Simulation summary

TmSb₁₅Br₄₈(101̄) surface in No. 8 was studied in r2SCAN+rVV10, where its surface formation energy equals 0.2 J m⁻². Within r2SCAN+U, CrSnSbO₆ in No. 102 is found to have a bulk elastic modulus of 217 GPa. The (081) surface of Cr5B6 in Cmmm was studied in DFT (r2SCAN), where its surface formation energy equals 2.8 J m⁻². Within DFT (r2SCAN), Sc4CoNi2 in R-3m is found to have a ΔH_f of -0.3 eV atom⁻¹. Na₆ZnS₄ in No. 186 was studied in a fit to the RPA's screening (on r2SCAN's bands), where its inverse screening length μ equals 1.15 Å⁻¹. ZrWMo(103) surface in No. 74 was studied in DFT (r2SCAN), where its surface formation energy equals 2.9 J m⁻². As measured, Nb2F5 (Im-3m) has a volume of 13.08 Å³/atom (diffraction). Nb2F5 in Im-3m was studied in r2SCAN+rVV10, where its average volume per atom equals 13 Å3/atom. CuNbO₃ in No. 12 was studied in DFT (r2SCAN), where its density ρ equals 4.93 g cm⁻³, its ΔE vs. competing phases equals 32 meV per atom and its cohesive energy (E_coh) equals 5.90 eV atom⁻¹.